* Na2CdGeSe4 (I-4, No. 82): PET-MAD-S 1.6 (machine-learned potential) C44 13.10 GPa, isotropic Poisson ratio (VRH) 0.366, aggregate compressional wave velocity VP 3.113 km/s, polycrystalline transverse sound velocity 1.431 km/s, θD from the mean sound velocity 157.0 K
* TaNbGe (Fmmm, No. 69), under uniaxial strain of +2% in the [001] direction: SevenNet-0 (machine-learned potential) cell volume per atom 17.3 A^3/atom
* chalcopyrite ZnGeP2, -1% isotropic strain within the (110) plane: r2SCAN cell volume per atom 19.6 A^3/atom [expt.: unstrained ZnGeP2 (I-42d): volume 20.05 Å³/atom (diffraction)]
* Ta3VPd4 (I4mm, No. 107): r2SCAN D(E) averaged from about 0.4 eV below to about 0.4 eV above EF 0.732 states/eV per atom, Γ-point frequency of the computational cell's topmost phonon branch 229.5 1/cm, excess enthalpy over a mechanical mixture of P4/nmm TaPd and P4/nmm VPd 19.48 meV atom⁻¹
* AuC2N3 (Cmcm, No. 63): HSE06+D3 (remark: without LO-TO splitting) ω_max(Γ) 2523 1/cm
* B3N2P (I-4m2, No. 119), under uniaxial strain of -1.6% in the [110] direction: PBEsol+D3(BJ) computed E_gap 0.88 eV
* ordered Sc0.5Al0.5N (R3m, No. 160), -1% isotropic strain within the (11-20) plane: PBEsol E(ε) − E(0) 2.583 meV atom⁻¹, direction-averaged in-plane stress σip (positive for tension) -3.209 GPa
* BaHBrCl (Pm, No. 6), at p = 4 GPa: PBEsol cell volume per atom 23.3 A^3/atom
* Sn4S7O (P1, No. 1): r2SCAN directional harmonic mean hole mass ⟨1/mh*⟩⁻¹ 0.976 m_0, G_VRH 9.86 GPa, E_VRH 24.14 GPa, isotropic Poisson ratio (VRH) 0.224, aggregate compressional wave velocity VP 2.776 km/s
* CoCu5 (P4/mmm), +2.25% uniaxial strain along [001]: MEAM (force field) (remark: without LO-TO splitting) ω_max(Γ) 215 1/cm
* W5Ru3 (P4/mmm, No. 123): HSEsol D(E) averaged from about 0.2 eV below to about 0.2 eV above EF 0.811 states/eV per atom
* LaMgNi2Ga2 (P-3m1, No. 164), at p = 9 GPa: HSE06 (remark: without LO-TO splitting) ω_max(Γ) 341 1/cm
* Hf2ZrIr6Pt3 (C2/m), +1.5% biaxial strain in the (001) plane: PBEsol (remark: without LO-TO splitting) ω_max(Γ) 216 1/cm
* ordered In0.5Ga0.5S (P21/m, No. 11): r2SCAN computed E_gap 1.18 eV
* Cd2Zn3Se4Te (Imm2, No. 44), constrained to the Mg2Zn3Se4Te lattice: PBEsol (remark: doubtful) static k value 11.0
* Mg2Nb2O7 (C2/m): PBEsol static k value 18.5